First-principles data

Experiment gives unstrained CuRhO2 (R-3m) a volume of 11.71 Å³/atom (diffraction). We ran DFT-PBEsol on delafossite CuRhO2 (No. 166) (+3% biaxial strain parallel to (0001)) and found that its mean atomic volume is 11.9 Å^3/atom.
We ran DFT-PBEsol on Zn3In2GeO8 (No. 8) and found that its mean atomic volume is 11.8 Å^3/atom.
We ran MACE-MPA-0 (machine-learned potential) on CuZnO2 (No. 156) and found that its mean atomic volume is 12.1 Å^3/atom.
When AlVO4 (No. 113) is calculated with SevenNet-0 (machine-learned potential), the mean atomic volume is 9.9 Å^3/atom.
When LaYRu4Sb4 (No. 12) (uniaxial [001] strain of +1.5%) is calculated with MACE-MPA-0 (machine-learned potential), the mean atomic volume is 21.5 Å^3/atom.
We ran DFT-PBE on LaScAl2O6 (No. 44) (uniaxial [001] strain of +1.5%) and found that its mean atomic volume is 10.6 Å^3/atom.
When CsLiZnF4 (No. 123) is calculated with DFT (r2SCAN), the mean atomic volume is 16.1 Å^3/atom.
When Fe7Pd (No. 65) (uniaxial [100] strain of -1%) is calculated with EAM (force field), the mean atomic volume is 12.1 Å^3/atom.
We ran PET-OMat-S+D3(BJ) (machine-learned potential) on AlB2N2P (No. 187) (at a pressure of 1 GPa) and found that its mean atomic volume is 12.6 Å^3/atom.
When W2NbSi6 (C2/m) is calculated with DFT-PBEsol, the mean atomic volume is 13.8 Å^3/atom.
We ran DFT-PBE on SnGeC14 (No. 115) (at a pressure of 16 GPa) and found that its mean atomic volume is 7.3 Å^3/atom.
We ran DFT (LDA) on PbCd4Te5 (No. 12) and found that its mean atomic volume is 27.0 Å^3/atom.
We ran DFT-PBEsol on CdZnSi2O6 (R3) and found that its mean atomic volume is 9.8 Å^3/atom.
We ran SevenNet-0 (machine-learned potential) on Hf2V2WMo (No. 12) and found that its mean atomic volume is 17.4 Å^3/atom.
We ran DFT-PBE on rhombohedral CsGeCl3 (No. 160) (+1.5% biaxial strain parallel to (0001)) and found that its mean atomic volume is 34.1 Å^3/atom.
We ran PET-OMat-S (machine-learned potential) on HfWTi2O8 (No. 21) and found that its mean atomic volume is 12.9 Å^3/atom.
When LuCrO3 (No. 62) is calculated with DFT-PBE (remark: not the ground state), the mean atomic volume is 10.9 Å^3/atom.
When Ba2HfO4 (I4/mmm) is calculated with CHGNet 0.3.0 (machine-learned potential), the mean atomic volume is 17.2 Å^3/atom.
Experimentally, unstrained Ga (Cmcm) has a volume of 18.63 Å³/atom (220 K, diffraction). We ran PET-OMAD-S (machine-learned potential) on Ga (No. 220) (+0.5% biaxial strain parallel to (111)) and found that its mean atomic volume is 17.7 Å^3/atom.
Experiment gives PtAl2 (Fm-3m) a volume of 17.20 Å³/atom (diffraction). When PtAl2 (P4/mmm) is calculated with DFT-PBE, the mean atomic volume is 17.8 Å^3/atom.
We ran r2SCAN+rVV10 on ZrTiO4 (No. 119) and found that its mean atomic volume is 12.8 Å^3/atom.
We ran SevenNet-0 (machine-learned potential) on CaPd2Ge2 (No. 139) and found that its mean atomic volume is 19.4 Å^3/atom.
When Pr2VB2 (No. 136) is calculated with DFT-PBE, the mean atomic volume is 19.6 Å^3/atom.
We ran DFT-PBE on Mg3ZnSeTe3 (No. 160) and found that its mean atomic volume is 31.3 Å^3/atom.
When BiMn2ScO6 (R3) (-1.6% biaxial strain in the (0001) plane) is calculated with MACE-MPA-0 (machine-learned potential), the mean atomic volume is 12.1 Å^3/atom.
We ran GFN1-xTB (tight binding) on InGaN2 (Pmc21) (-1.5% uniaxial strain along [001]) and found that its mean atomic volume is 14.8 Å^3/atom.
We ran DFT-PBEsol on ZrWN2 (P4/mmm) and found that its mean atomic volume is 10.8 Å^3/atom.
In the lab, unstrained Au (P63/mmc) shows a volume of 17.77 Å³/atom (diffraction). We ran DFT-PBE on 2H-Au (+0.8% biaxial strain parallel to (11-20)) and found that its mean atomic volume is 18.0 Å^3/atom.
We ran MACE-MPA-0 (machine-learned potential) on Li16Ta2N8O (R-3) (+0.75% biaxial strain in the (0001) plane) and found that its mean atomic volume is 10.0 Å^3/atom.
When Sc3W3Sb2 (Amm2) (at 2 GPa) is calculated with DFT-PBE, the mean atomic volume is 18.9 Å^3/atom.
As measured, unstrained HgPSe3 (C2/c) has a volume of 25.06 Å³/atom (diffraction). When HgPSe3 (No. 12) (+2% biaxial strain parallel to (001)) is calculated with PET-MAD-S 1.6+D3(BJ) (machine-learned potential), the mean atomic volume is 26.0 Å^3/atom.
We ran DFT (LDA) on ZrGe2O6 (No. 21) and found that its mean atomic volume is 19.0 Å^3/atom.